DFT results

When the beryllium copper sulfide BeCuS₂ [P-4m2, No. 115] is calculated with PET-OMat-S (machine-learned potential), the shear modulus (Hill average) is 30.13 GPa, the Young's modulus (Hill average) is 80.77 GPa, the elastic constant C11 is 124.9 GPa, the elastic constant C12 is 46.85 GPa, the elastic constant C13 is 71.17 GPa and the elastic constant C33 is 138.6 GPa.

We ran PET-OMAD-S (machine-learned potential) on the titanium molybdenum nitride TiMoN₂ [P-6m2, No. 187] and found that its shear modulus (Hill average) is 194.0 GPa, its Young's modulus (Hill average) is 478.1 GPa, its elastic constant C11 is 548.0 GPa, its elastic constant C12 is 160.5 GPa, its elastic constant C13 is 156.0 GPa and its elastic constant C33 is 641.6 GPa.

We ran SevenNet-0 (machine-learned potential) on the Nb-Ru-Al compound NbRu₂Al [P4/mmm, No. 123] and found that its shear modulus (Hill average) is 51.02 GPa, its Young's modulus (Hill average) is 142.6 GPa, its elastic constant C11 is 313.7 GPa, its elastic constant C12 is 194.1 GPa, its elastic constant C13 is 198.2 GPa and its elastic constant C33 is 274.0 GPa.

When hexagonal LaCl₃ is calculated with PBE, the shear modulus (Hill average) is 15.95 GPa, the Young's modulus (Hill average) is 40.97 GPa, the elastic constant C11 is 43.35 GPa, the elastic constant C12 is 17.31 GPa and the elastic constant C13 is 28.06 GPa.

We ran PET-OMAD-S (machine-learned potential) on CuAgIn2Te4 [I-4] and found that its shear modulus (Hill average) is 15.83 GPa, its Young's modulus (Hill average) is 42.56 GPa, its highest zone-centre vibration of the computed cell is 172.2 cm⁻¹, its energy of mixing from CuInTe2 and AgInTe2 in the I-42d structure is 2.593 meV/atom, its Poisson's ratio (Hill average) is 0.345 and its longitudinal speed of sound in a polycrystal is 3.329 km/s.

We ran PBEsol on ScGaN2 [R-3m] and found that its shear modulus (Hill average) is 105.9 GPa, its Young's modulus (Hill average) is 273.7 GPa, its elastic constant C11 is 429.8 GPa, its elastic constant C12 is 137.3 GPa and its elastic constant C13 is 103.2 GPa.

We ran PET-OMat-S (machine-learned potential) on TaGeC2 [R3m] and found that its shear modulus (Hill average) is 79.22 GPa, its Young's modulus (Hill average) is 205.3 GPa, its elastic constant C11 is 309.7 GPa, its elastic constant C12 is 97.36 GPa, its elastic constant C13 is 89.81 GPa and its elastic constant C33 is 335.1 GPa.

When Ti₂VCN₂ [P3m1, No. 156] is calculated with PET-MAD-S 1.6 (machine-learned potential), the shear modulus (Hill average) is 154.0 GPa, the Young's modulus (Hill average) is 385.9 GPa, the elastic constant C11 is 459.0 GPa, the elastic constant C12 is 154.2 GPa, the elastic constant C13 is 177.4 GPa and the elastic constant C33 is 407.3 GPa.

When the strontium lead telluride SrPbTe₂ [P4/mmm, No. 123] is calculated with PBEsol, the shear modulus (Hill average) is 21.16 GPa, the Young's modulus (Hill average) is 53.88 GPa, the highest zone-centre vibration of the computed cell is 139.3 cm⁻¹, the Poisson's ratio (Hill average) is 0.273, the longitudinal speed of sound in a polycrystal is 3.221 km/s and the transverse speed of sound in a polycrystal is 1.800 km/s.

We ran PET-OMat-S+D3(BJ) (machine-learned potential) on B₂NP [Cm, No. 8] and found that its shear modulus (Hill average) is 104.7 GPa, its Young's modulus (Hill average) is 264.1 GPa, its Poisson's ratio (Hill average) is 0.261, its longitudinal speed of sound in a polycrystal is 10.55 km/s, its transverse speed of sound in a polycrystal is 5.999 km/s and its elastic Debye temperature is 937.4 K.

When Li (Im-3m) is measured, the shear modulus is 4 GPa (298 K, Hill average of elastic constants measured by nanoindentation) and the Young's modulus is 12 GPa. When Li (bcc, Im-3m) is measured, the Poisson's ratio is 0.359. When face-centered cubic Li is calculated with PET-OMAD-S (machine-learned potential), the shear modulus (Hill average) is 6.42 GPa, the Young's modulus (Hill average) is 16.61 GPa, the elastic constant C11 is 17.17 GPa, the elastic constant C12 is 11.54 GPa, the elastic constant C44 is 11.03 GPa and the Poisson's ratio (Hill average) is 0.294.

When NbN (hexagonal epsilon-NbN, P63/mmc) is measured, the shear modulus is 200.5 GPa (ceramic, 300 K, ultrasonic interferometry). When NbN (ε, hexagonal, P63/mmc) is measured, the Young's modulus is 480 GPa. When the niobium nitride NbN [I4₁md, No. 109] is calculated with PBEsol, the shear modulus (Hill average) is 249.8 GPa, the Young's modulus (Hill average) is 601.7 GPa, the elastic constant C11 is 732.6 GPa, the elastic constant C12 is 158.6 GPa and the elastic constant C13 is 154.9 GPa.

When BeCdSeTe [Pmm2, No. 25] is calculated with PBEsol, the shear modulus (Hill average) is 24.03 GPa, the Young's modulus (Hill average) is 63.06 GPa, the Poisson's ratio (Hill average) is 0.312, the longitudinal speed of sound in a polycrystal is 4.003 km/s and the transverse speed of sound in a polycrystal is 2.093 km/s.

We ran SevenNet-l3i5 (machine-learned potential) on the Ru-Cu-Al compound RuCuAl₄ [I422, No. 97] and found that its shear modulus (Hill average) is 25.38 GPa, its Young's modulus (Hill average) is 70.51 GPa, its elastic constant C11 is 139.7 GPa, its elastic constant C12 is 117.1 GPa, its elastic constant C13 is 80.79 GPa and its elastic constant C33 is 128.0 GPa.

When AlB3N4 [Cm] is calculated with PET-OMAD-S (machine-learned potential), the shear modulus (Hill average) is 212.7 GPa, the Young's modulus (Hill average) is 516.1 GPa, the highest zone-centre vibration of the computed cell is 1047 cm⁻¹, the energy of mixing from AlN and BN in the P63mc structure is 289.4 meV/atom, the Poisson's ratio (Hill average) is 0.213 and the Vickers hardness (empirical estimate) is 32.12 GPa.

When Rb₄Br₃F [Pm-3m, No. 221] is calculated with PET-OMAD-S (machine-learned potential), the shear modulus (Hill average) is 8.30 GPa, the Young's modulus (Hill average) is 21.08 GPa, the highest zone-centre vibration of the computed cell is 109.8 cm⁻¹, the Poisson's ratio (Hill average) is 0.270, the longitudinal speed of sound in a polycrystal is 2.793 km/s and the transverse speed of sound in a polycrystal is 1.569 km/s.

We ran PET-MAD-S 1.6 (machine-learned potential) on the Ti-Ru-Ag-Al compound TiRuAgAl [I-4m2, No. 119] and found that its shear modulus (Hill average) is 40.44 GPa, its Young's modulus (Hill average) is 111.9 GPa, its elastic constant C11 is 198.0 GPa, its elastic constant C12 is 185.8 GPa, its elastic constant C13 is 111.6 GPa and its elastic constant C33 is 228.6 GPa.

When ReB2 (P63/mmc) is measured, the shear modulus is 276 GPa (polycrystal, 300 K, resonant ultrasound spectroscopy), the Young's modulus is 712 GPa, the C11 is 674 GPa (hexagonal ReB2 type, 295 K, resonant ultrasound spectroscopy), the C12 is 192 GPa (hexagonal ReB2 type, 295 K, resonant ultrasound spectroscopy), the C13 is 185 GPa (295 K, resonant ultrasound spectroscopy) and the C33 is 1023 GPa (hexagonal ReB2 type, 295 K, resonant ultrasound spectroscopy). When hexagonal ReB₂ is calculated with PET-OMAD-S (machine-learned potential), the shear modulus (Hill average) is 254.9 GPa, the Young's modulus (Hill average) is 605.6 GPa, the elastic constant C11 is 586.9 GPa, the elastic constant C12 is 129.8 GPa, the elastic constant C13 is 158.1 GPa and the elastic constant C33 is 910.2 GPa.

We ran PBEsol on the beryllium molybdenum oxide BeMoO₄ [F-43m, No. 216] and found that its shear modulus (Hill average) is 27.20 GPa, its Young's modulus (Hill average) is 73.70 GPa, its Poisson's ratio (Hill average) is 0.355, its longitudinal speed of sound in a polycrystal is 7.143 km/s and its transverse speed of sound in a polycrystal is 3.387 km/s.

We ran PBE on rock-salt RbH [Fm-3m] and found that its shear modulus (Hill average) is 8.59 GPa, its Young's modulus (Hill average) is 20.62 GPa, its elastic constant C11 is 24.37 GPa, its elastic constant C12 is 5.04 GPa and its elastic constant C44 is 7.93 GPa.

When the Ti-Ru-Al compound Ti₂RuAl [P4/mmm, No. 123] is calculated with MACE-MPA-0 (machine-learned potential), the shear modulus (Hill average) is 47.25 GPa, the Young's modulus (Hill average) is 126.0 GPa, the elastic constant C11 is 178.2 GPa, the elastic constant C12 is 126.9 GPa, the elastic constant C13 is 102.6 GPa and the elastic constant C33 is 137.9 GPa.

We ran PET-OMAD-S (machine-learned potential) on scheelite-type PbWO4 [I41/a] and found that its shear modulus (Hill average) is 23.04 GPa, its Young's modulus (Hill average) is 62.30 GPa, its elastic constant C11 is 106.5 GPa, its elastic constant C12 is 68.65 GPa, its elastic constant C13 is 50.13 GPa and its elastic constant C33 is 89.05 GPa.

In experiments on KI (Fm-3m), the shear modulus is 5.8 GPa (polycrystal, 298 K), the Young's modulus is 15.34 GPa (NaCl structure, polycrystal, 298 K, Voigt-Reuss-Hill average of single-crystal constants, from single-crystal elastic constants), the C11 is 27.4 GPa (single crystal), the C12 is 4.3 GPa (rocksalt) and the C44 is 3.7 GPa (rocksalt). We ran PBEsol on B1 KI and found that its shear modulus (Hill average) is 6.25 GPa, its Young's modulus (Hill average) is 16.09 GPa, its elastic constant C11 is 31.12 GPa, its elastic constant C12 is 3.46 GPa and its elastic constant C44 is 3.43 GPa.

As measured, GaSb (F-43m) has a shear modulus of 34 GPa (polycrystal, 298 K), a Young's modulus of 76 GPa (sphalerite), a C11 of 88.39 GPa (298 K, ultrasonic wave velocities), a C12 of 40.3 GPa (at 298 K, from ultrasonic wave velocities), a C44 of 43.2 GPa (ZnS type, single crystal, adiabatic) and a Poisson's ratio of 0.3 (sphalerite). When zinc-blende GaSb [F-43m] is calculated with PBEsol, the shear modulus (Hill average) is 31.01 GPa, the Young's modulus (Hill average) is 77.47 GPa, the elastic constant C11 is 80.71 GPa, the elastic constant C12 is 36.84 GPa, the elastic constant C44 is 39.10 GPa and the Poisson's ratio (Hill average) is 0.249.